DFT results

an optimally tuned hybrid (PBE-based) gives KDP-type ammonium dihydrogen arsenate a tuned share of exact exchange at short range of 31.4 % and a spread of the Wannier function that it's tuned on of 3.84 Å².
Boltzmann equation in the hybrid HSE06 gives copper palladium oxide (CuPd3O4) (Pmna) (temperature: 300) (remark: without scattering by spins) a mean lattice thermal conductivity in HSE06 at 300 K of 72.4 W/(m K), a lattice thermal conductivity in its worst direction at 300 K by the Boltzmann equation in HSE06 of 66.80 W/(m K) and a ratio of the best direction's lattice thermal conductivity to the worst's at 300 K by the Boltzmann equation in HSE06 of 1.14.
GGA-PBEsol gives a (102)-oriented surface of calcium lanthanum silver oxide (CaLaAg2O4) (P4/mmm) a surface energy of 0.35 J/m².
r²SCAN predicts that the (100) surface of Sn5TeS4 (Pnma) has a surface energy of 0.11 J/m².
r²SCAN gives bismuth scandium chloride (BiScCl6) (R3) a volume of 30.2 Å³ per atom.
r²SCAN gives thallium copper sulfide (TlCu3S2) (C2/m) a volume of 18.0 Å³ per atom.
Slack's formula on r2SCAN+rVV10's elastic constants gives Cd2In6Sn2AsP9 (P2) a lattice thermal conductivity at 300 K by Slack's formula of 2.4 W/(m K).
strained cells' levels (r2SCAN, without spin-orbit coupling) predicts that Ga2SbP (I-42d) (temperature: 600, bands: hse06, carriers: electrons, doping: 19) has an electrons' deformation potential of 4.2 eV.
r²SCAN predicts that yttrium copper silicide (YCu4Si3) (P4/mmm) has a bulk modulus of 127 GPa.
r2SCAN0 predicts that La3Re5O22 (R-3) has a formation energy of -2.13 eV per atom.
r²SCAN predicts that LiLu2CH3 (P63/mmc) has a density of 7.32 g/cm³, an energy above competing phases of 54 meV/atom, a cohesive energy of 4.14 eV/atom and a states at Fermi level of 0.04 per eV per atom.
Boltzmann equation in PET-MAD, on a structure that the potential relaxed and DFT didn't predicts that InGa5N6 (P-4m2) (temperature: 300) has a mean lattice thermal conductivity at 300 K by the Boltzmann equation in a learned potential of 95.58 W/(m K), a lattice thermal conductivity in its best direction at 300 K by the Boltzmann equation in a learned potential of 112.62 W/(m K), a lattice thermal conductivity in its worst direction at 300 K by the Boltzmann equation in a learned potential of 61.50 W/(m K), a ratio of the best direction's lattice thermal conductivity to the worst's at 300 K by the Boltzmann equation in a learned potential of 1.83, a mean lattice thermal conductivity with one isotope of each element at 300 K by the Boltzmann equation in a learned potential of 112.61 W/(m K) and a mean width of the phonons, as a share of their frequency, at 300 K by the Boltzmann equation in a learned potential of 0.19 %.
HSE06, on the structure from r2SCAN+rVV10, of the electrons alone, at long wavelengths gives ordered Sn0.5Si0.5Te (Cm) a birefringence in HSE06 of 0.691 and a refractive index in HSE06 of 6.539.
r²SCAN predicts that cadmium bismuth oxide (CdBi2O) (Pmna) has a magnetic moment of 0.00 μB per atom.
r²SCAN gives CaMgSn2O6 (R3) a magnetic moment of 0.00 μB per atom.
r²SCAN gives NaCaCu2H6 (Fm-3m) a magnetic moment of 0.00 μB per atom.
r2SCAN+U predicts that gadolinium orthoferrite (Pnma) (remark: the magnetic order is undecided) has a magnetic moment of 0.00 μB per atom. When it is measured, the saturation moment per atom is 0.0098 μB (orthoferrite, in a saturating field, weak ferromagnetic moment of canted antiferromagnet).
r2SCAN+rVV10 predicts that barium platinum telluride (Ba4PtTe) (R-3m) has a density of 4.95 g/cm³, an energy above competing phases of 93 meV/atom, a cohesive energy of 3.89 eV/atom and a states at Fermi level of 0.72 per eV per atom.
r2SCAN+rVV10 gives the (100) surface of Si2TeS3 (P21) a surface energy of 0.10 J/m².
r²SCAN predicts that intermetallic Mg2Ag3In (P-3m1) has a root-mean-square Fermi velocity of 12.66 10⁵ m/s, a plasma frequency along a of 7.35 eV, a plasma frequency along b of 7.35 eV and a plasma frequency along c of 6.72 eV.
phonons alone in r2SCAN, at 300 K gives Be12BC5 (P4/mmm) a mean free path of electrons at 300 K in r2SCAN, with any correction for spin-orbit coupling of 11.4 nm and a phonon-limited resistivity at 300 K of 35.04 μΩ cm.
r²SCAN predicts that magnesium titanium tantalum nitride (MgTi2TaN4) (P4/mmm) has a bulk modulus of 287 GPa.
r2SCAN+rVV10, from the optical spectrum gives DyMg2S3 (P-3m1) a plasma energy of the free electrons of 3.56 eV.
r²SCAN gives hexagonal gallium phosphide a formation energy of -0.52 eV per atom. Experimentally, GaP (F-43m) has a formation enthalpy of -103.2 kJ/mol (298 K, tin solution calorimetry).
HSE gives KBa11Ru4H24O3F (P4/m) a calculated band gap of 3.41 eV.
HSE predicts that YZrONS (P-3m1) (temperature: 300) has a lattice thermal conductivity along c at 300 K by the Boltzmann equation in HSE06 of 8.02 W/(m K).
HSE gives lutetium pyrosilicate (P21/c) a magnetic moment of 0.00 μB per atom.
strained cells' levels (r2SCAN, without spin-orbit coupling) gives ordoñezite (zinc antimonate) an electrons' deformation potential of 10.0 eV.
GGA-PBEsol gives intermetallic K2AgAu2 (001) (Immm) a surface energy of 0.25 J/m².
r2SCAN+U gives potassium mercury nickel oxide (K2Hg3NiO6) (R-3) a shear modulus of 19 GPa and a Young's modulus of 51 GPa.
r²SCAN gives MgSi10C10 (01-12) (R3m) (remark: may be polar) a surface energy of 3.26 J/m².
r2SCAN, from the optical spectrum gives lithium bismuth oxide (Li4Bi2O) (Cmmm) (wavelength: 633, thickness: 10) a plasma energy of the free electrons of 6.88 eV.